Calculations on B1 CaTe (-1.2% biaxial strain parallel to (001)) with PBEsol+D3(BJ) yield a volume per atom of 29.1 Å^3/atom. Measurements on unstrained CaTe (Fm-3m) find a volume of 31.93 Å³/atom (diffraction).